## cubic Cs2KP (Fm-3m, no. 225)
optPBE-vdW results
enthalpy of formation: -0.18 eV/atom

## orthorhombic Al2Cu2PtAg3 (Fmmm, no. 69)
r2SCAN+SOC results
enthalpy of formation: -0.17 eV/atom

## hexagonal Ag5Sr (P6/mmm, no. 191), +3% biaxial strain parallel to (11-20)
CHGNet 0.3.0 (machine-learned potential) results
atomic volume: 23.1 Å³ per atom
observed: unstrained Ag5Sr (P6/mmm): volume 21.29 Å³/atom (diffraction)

## cubic BiCo4In4Sb3 (P-43m, no. 215), uniaxial strain ε = +2% along [110]
PET-OMat-S (machine-learned potential) results
atomic volume: 20.5 Å³ per atom

## orthorhombic AgRhCa (Imma, no. 74)
MACE-MPA-0 (machine-learned potential) results
remark: without LO-TO splitting
highest phonon wavenumber at q = 0 (without LO–TO splitting): 203 cm-1

## orthorhombic LuYKF7 (Amm2, no. 38)
SevenNet-0 (machine-learned potential) results
remark: doubtful: the cell and its end members may not have kept one structure
formation energy referenced to the Cmmm phases of KY2F7 and KLu2F7: 2.833 meV atom⁻¹

## tetragonal Zn2CuY3 (P4/mmm, no. 123)
AM05 results
atomic volume: 21.3 Å³ per atom

## LiCdPO4 (I-4)
GGA-PBEsol results
atomic volume: 13.2 Å³ per atom
observed: LiCdPO4 (Pna21): volume 11.54 Å³/atom (diffraction)

## monoclinic As2S3 (C2/m, no. 12)
r2SCAN+D3(BJ) results
lowest q = 0 optical phonon frequency ν_opt (minus sign if imaginary): 59.18 cm-1

## monoclinic GaAl2Pd3O6 (C2/m, no. 12)
MACE-MPA-0 (machine-learned potential) results
compression modulus: 104 GPa

## Ag2CuIn (P4/mmm)
DFT-LDA results
lowest q = 0 optical phonon frequency ν_opt (minus sign if imaginary): 86.41 cm-1

## tetragonal PdNb2 (P4/nmm, no. 129), P = 2 GPa
r²SCAN results
atomic volume: 16.8 Å³ per atom

## solid hydrogen peroxide (HO) (P41212, no. 92), +0.8% biaxial strain parallel to (110)
HSE06+D3 results
remark: without LO-TO splitting
highest phonon wavenumber at q = 0 (without LO–TO splitting): 3432 cm-1

## monoclinic SbSeCl (C2/m, no. 12), +3% biaxial strain in (100), no Poisson relaxation
r2SCAN+D3(BJ) results
strain-induced change in total energy: 8.084 meV atom⁻¹
⟨σ_∥⟩ (tension positive): 1.456 GPa

## LiCdAs (R-3m)
rev-vdW-DF2 results
remark: without LO-TO splitting
highest phonon wavenumber at q = 0 (without LO–TO splitting): 331 cm-1

## monoclinic Al4B2N4AsP (Cm, no. 8)
PET-OMat-S (machine-learned potential) results
remark: without LO-TO splitting
highest phonon wavenumber at q = 0 (without LO–TO splitting): 775 cm-1

## triclinic CaLiBO3 (P-1, no. 2)
r²SCAN results
computed band-gap energy: 5.37 eV

## ZnHgTi2O6 (R3), -1.2% uniaxial strain along [0001]
r2SCAN+D3(BJ) results
mean clamped-ion dielectric constant: 5.846
long-wavelength refractive index n_∞ averaged over polarisation directions: 2.418
birefringence Δn (n_e − n_o): -0.214

## cubic Cr4MnNiSe8 (F-43m, no. 216)
r²SCAN results
remark: doubtful
maximum local spin moment: 4.256 μB

## orthorhombic ordered ZnS0.25Se0.5Te0.25 (Pmm2, no. 25)
TASK results
electron effective mass m*: 0.18 m₀

## monoclinic InPdPt (C2/m, no. 12)
GGA-PBEsol results
Debye temperature from elastic constants: 265.4 K

## tetragonal ordered Zr2.5Ti0.5Sn (I4/mmm, no. 139), sheared by +3% between the [001] and [110] axes
LDA (VWN) results
density of states N(E) averaged over approximately E_F ± 0.2 eV: 1.348 states/eV per atom

## trigonal Mg2CaS3 (P-3m1, no. 164)
GGA-PBEsol results
ε_s: 14.0

## rhombohedral AuLaO2 (R-3m, no. 166), +1.5% biaxial strain parallel to (0001)
HSE results
computed band-gap energy: 3.58 eV